Simulation summary

| compound | symmetry | case | method | remark | result | experimental value |
|---|---|---|---|---|---|---|
| SrLi₂GeSe₄ | I-42m, No. 121 | at a pressure of 1.5 GPa | HSE06 hybrid DFT | - | calculated minimum direct band gap 2.219 eV; median photon energy hν for optical transitions 6.676 eV | - |
| iridium copper nitride (IrCuN₄) | Cmmm, No. 65 | - | HSE06 hybrid DFT | - | calculated band-gap energy 0.00 eV | - |
| SnGe₅Se₅Te | P2/m, No. 10 | - | AM05 | - | volume 23.1 Å³/atom | - |
| Co-Fe-Pt-Ni compound CoFe₃PtNi | Pm, No. 6 | - | LAK | - | net spin moment 1.92 μB/atom | - |
| Sc3FeIn | Pm-3m | - | PET-OMat-S (machine-learned potential) | - | volume 22.4 Å³/atom | - |
| LiRb₂AsF₆ | Fm-3m, No. 225 | uniaxial [001] strain of -1.2% | r2SCAN+D3(BJ) | - | volume 14.4 Å³/atom | - |
| ilmenite-type TiNiO₃ | - | uniaxial [0001] strain of +2% | LDA+U | - | net spin moment 0.40 μB/atom | unstrained TiNiO3 (R-3): saturation moment per atom = 0.446 μB (in a saturating field, 1.5 K, pulsed-field magnetisation) |
| Fe-Co-Pd-Ni compound Fe₆Co₃PdNi₂ | P4/mmm, No. 123 | - | DFT (PBEsol) | - | N(E) within ~0.4 eV of EF 0.978 states/eV per atom; spin polarization around the Fermi energy -54.79 %; modulus of rigidity (Hill average) 69.22 GPa; Young's modulus (Voigt–Reuss–Hill average) 186.4 GPa; second-order elastic constant C11 285.4 GPa; second-order elastic constant C12 112.7 GPa | - |
| beta-HgS | - | biaxial ε∥ = +1.5%, (001) plane | Stillinger-Weber (force field) | - | volume 25.4 Å³/atom | unstrained HgS (F-43m): volume = 25.05 Å³/atom (diffraction) |
| ytterbium indium carbide (Yb₃InC) | Pm-3m, No. 221 | uniaxial [111] strain of -1.5% | SCAN | - | N(E) within ~0.2 eV of EF 1.437 states/eV per atom | - |
| BaNiO2 | P3121 | spins 120° order | HSE06 hybrid DFT | - | calculated band-gap energy 2.72 eV | - |
| Rb₃SbBr₆ | Fm-3m, No. 225 | at a pressure of 6 GPa | r2SCAN meta-GGA | - | volume 34.2 Å³/atom | - |
| TaCoRuAl5 | Pmm2 | - | MACE-MPA-0 (machine-learned potential) | doubtful: it relaxed to a cell whose proportions differ from the given one's by over 8% | lowest ω_opt(Γ) (< 0 if imaginary) 57.83 1/cm | - |
| ordered AlP₀.₁₂₅As₀.₆₂₅Sb₀.₂₅ | R3m, No. 160 | +1% biaxial strain in (11-20), no Poisson relaxation | DFT (PBEsol) | - | harmonic average of the effective mass of holes over crystal directions 0.262 m_0; energy difference ΔE with respect to the unstrained lattice 2.334 meV/atom; average in-plane normal stress (+ tensile, − compressive) 1.575 GPa | - |
| UO₂Br | Cmcm, No. 63 | - | B3PW91 | doubtful | calculated band-gap energy 2.56 eV | - |
| hexagonal TiB₂ | - | ε = +3.6% along [11-20], all other strain components zero | HSE06 hybrid DFT | - | N(E) within ~0.2 eV of EF 0.099 states/eV per atom; energy difference ΔE with respect to the unstrained lattice 22.65 meV/atom; uniaxial stress (+ tensile, − compressive) 23.21 GPa | - |
| aluminum tungsten oxide (Al₂WO₆) | P-31m, No. 162 | - | PET-OMat-S+D3(BJ) (machine-learned potential) | - | compression modulus 247 GPa | - |
| Mo-Ga compound Mo₃Ga₄ | Immm, No. 71 | with the lattice vectors of Nb₃Ga₄ | r2SCAN meta-GGA | - | N(E) within ~0.2 eV of EF 0.865 states/eV per atom | - |
| cesium tin chloride (Cs₂SnCl₆) | I4/mmm, No. 139 | relaxed from P21/c | DFT (PBEsol) | - | enthalpy of formation -1.62 eV per atom | - |
| Ta-W-Al compound TaW₆Al | P4/mmm, No. 123 | - | rSCAN | - | N(E) within ~0.2 eV of EF 0.699 states/eV per atom | - |
| Ag-Al-Cd compound Ag₁₀AlCd | C2/m, No. 12 | - | DFT (PBEsol) | - | volume 16.7 Å³/atom | - |
| δ′-Ti₂N | - | biaxial ε∥ = +0.75%, (110) plane | v2-sregTM | - | calculated band-gap energy 0.00 eV | - |
| NbK₃O₂SeS | Cmc2₁, No. 36 | - | HSE06 hybrid DFT | - | calculated band-gap energy 3.94 eV | - |
| HfWSSe₂Te | P3m1, No. 156 | - | HSE06 hybrid DFT | - | calculated band-gap energy 0.00 eV | - |
| potassium tin phosphide (KSnP) | P6₃mc, No. 186 | - | DFT (PBEsol) | - | volume 28.9 Å³/atom | - |
| TaCo2 | Fd-3m | - | EAM (force field) | - | volume 13.0 Å³/atom | volume = 12.59 Å³/atom (diffraction) |
| barium manganese copper silicide (Ba₄MnCuSi₆) | Fmm2, No. 42 | - | DFT (PBEsol) | not the ground state | volume 24.7 Å³/atom | - |
| RbSeO₄F | P-1, No. 2 | with the lattice vectors of RbSO₄F | HSE06+BSE | - | binding energy Eb of the lowest-energy direct exciton 4.494 eV; spectral position of the lowest-energy bright exciton 3.987 eV | - |
| Rh-Ni-Cu-Al compound RhNiCu₃Al₅ | P4mm, No. 99 | - | r2SCAN meta-GGA | - | N(E) within ~0.2 eV of EF 0.297 states/eV per atom | - |
| potassium tantalum bromide (K₂TaBr₆) | Fm-3m, No. 225 | +1.5% biaxial strain in (001), no Poisson relaxation | MS2 | - | N(E) within ~0.2 eV of EF 1.042 states/eV per atom | - |
| Nb-Ni compound Nb₇Ni | R-3m, No. 166 | - | r2SCAN meta-GGA | - | unit-cell edge length a 9.245 Å; c-axis length 11.10 Å; ρ_calc 8.600 g/cc; mean distance to the closest neighbouring atom 2.750 Å; shortest bond length from Nb to its first coordination sphere 2.683 Å; first-shell Nb bond distance (max.) 3.272 Å | - |
| NiIrCu6 | P4/mmm | - | HSE06 hybrid DFT | - | calculated band-gap energy 0.00 eV | - |